DFT results

As measured, KBF4 (Pnma) has a formation enthalpy of -1884 kJ/mol (298 K, solution calorimetry in hydrofluoric acid). KBF4 (potassium borofluoride) [I-42m, #121] was studied in DFT-r2SCAN, where its formation enthalpy equals -3.23 eV/atom.
Within r2SCAN+rVV10 fit to orders, Monte Carlo, MnNbO4 [I4_1md, #109] (transition: Curie) is found to have a TC from Jij fitted to energies of spin configurations of 89 K.
Within Boltzmann equation in PET-MAD, on a structure that the potential relaxed and DFT didn't, MgAl2TiO6 [R3] (temperature: 300) is found to have a Tr(κL)/3 at 300 K (BTE, ML interatomic potential) of 12.71 W m⁻¹ K⁻¹, a largest eigenvalue of the κl tensor at 300 K (MLIP + BTE) of 13.73 W m⁻¹ K⁻¹, a lowest directional lattice thermal conductivity at 300 K from the Boltzmann transport equation with a machine-learning interatomic potential of 10.68 W m⁻¹ K⁻¹, a ratio of maximum to minimum directional lattice thermal conductivity at 300 K from the Boltzmann transport equation with a machine learning interatomic potential of 1.28, an orientation-averaged phonon thermal conductivity at 300 K excluding phonon-isotope scattering (BTE with MLIP force constants) of 12.81 W m⁻¹ K⁻¹ and a mean ratio of phonon linewidth to phonon frequency at 300 K from the Boltzmann equation with MLIP force constants of 1.3 %.
Within DFT-r2SCAN, ScCuBe2 [R-3m, #166] is found to have a calculated density of 4.21 g/cc, an energy relative to competing phases of 51 meV/atom, a cohesive energy per atom of 4.06 eV/atom and a DOS at EF of 0.44 per eV per atom.
Within DFT-r2SCAN, Zr4NiSi [P4/mcc, #124] is found to have a formation enthalpy of -0.52 eV/atom.
SbF3 (Swarts reagent) [Ama2, #40] was studied in DFT-r2SCAN, where its Fröhlich electron–LO-phonon coupling constant α for the conduction band equals 5.19, its binding energy of the large electron polaron equals 258.1 meV, its hole Fröhlich coupling constant α equals 6.97, its mean longitudinal optical phonon energy ħω_LO equals 46 meV, its high-frequency dielectric constant ε∞ used in the polaron model equals 2.75 and its static dielectric constant used in the polaron calculation equals 8.5.
Within DFT-r2SCAN, ThAsS [P4/nmm, #129] is found to have a lowest principal resistivity ρ_min at 300 K (phonon scattering only) of 25.36 μΩ cm.
Within DFT-HSE06, Na2PtBr4 [P4/mmm, #123] is found to have a theoretical minimum direct energy gap of 2.47 eV.